Computed values

Lu2RuNi3 [R-3m]
functional: TM
N(E) within ~0.2 eV of EF: 0.966 states/eV per atom

Cd4Zn3S6Se [R3m]
functional: r2SCAN
heat of formation: -0.84 eV per atom

NbPt2 [Immm]
functional: HSE06
average volume per atom: 15.6 Å³/atom
experimental value: volume 15.60 Å³/atom (diffraction)

Lu2ScInO [P4/mmm], lattice parameters set to Y2ScInO values
functional: HSE06
calculated band gap: 0.00 eV